Simulation summary

MgZnSnO4 (space group Imma) was studied in rigid-ion Morse (force field), where its transverse speed of sound in a polycrystal equals 2.956 km/s and its elastic Debye temperature equals 439.7 K.

Within DFT-PBEsol, the neutral Mo self-interstitial (Mo$_{i}$) in CdSiMoO$_6$ (space group No. 149) (27-atom cell) is found to have a largest shift of a host atom of 0.183 Å.

The (010) surface of NbTiHfN$_3$ (space group No. 44) (6.5 Å film) was studied in vdW-DF, where its work function equals 2.53 eV.

The (100) surface of NbTiO$_4$ (space group No. 65) (6.6 Å film) was studied in DFT (LDA), where its surface energy equals 0.84 J/m².

Within DFT-PBEsol, the (100) surface of CoRuSi$_2$ (space group No. 4) (13.7 Å film) is found to have a density of states within about 0.2 eV of the Fermi level of 0.518 states/eV per atom, a spin polarisation near the Fermi level of -9.89 % and a largest spin moment on one atom of 0.575 μB.

A neutral vacancy on the Ni sublattice (VNi) (site 2 of 2) in Ni$_3$CoSi$_8$ (space group No. 65) (24-atom cell, from the pure elements) was studied in MACE-MPA-0 (machine-learned potential), where its formation energy equals 2.59 eV.

Within HSE06@PBE, the (110) surface of aluminium antimonide (8.7 Å film) is found to have a computed smallest direct gap of 1.808 eV. In experiments on bulk AlSb (F-43m), the smallest direct gap is 2.2 eV (Gamma-point gap).

Within DFT-PBEsol, the (100) surface of TiAg$_4$S$_4$ (space group No. 121) (8.8 Å film) is found to have a mean distance to the nearest neighbour of 2.344 Å, a distance between the film's outermost nuclei of 9.227 Å and a shortest distance between two atoms of 2.259 Å.

Within DFT-PBE, the (101) surface of Cr$_2$BaAs$_2$ (space group No. 139) (11.8 Å film) (remark: not the ground state) is found to have a density of states within about 0.2 eV of the Fermi level of 0.685 states/eV per atom, a spin polarisation near the Fermi level of -13.65 % and a largest spin moment on one atom of 3.347 μB.

A substitutional Ge impurity at the Bi site (GeBi) in Ca$_3$TiCBi$_2$ (space group No. 187) (1 in 8) was studied in DFT-PBE, where its density of states within about 0.4 eV of the Fermi level equals 0.702 states/eV per atom.

The (100) surface of Co$_2$CaP$_2$ (space group No. 139) (5.7 Å film) was studied in DFT (LDA), where its net magnetic moment equals 0.00 μB per atom.

Within PBE+D3(BJ), the (10$\bar{1}$0) surface of zinc(II) oxide (8.5 Å film) is found to have an ionization potential of 5.81 eV. Measurements on it find an ionisation energy of 7.82 eV ((10-10) face).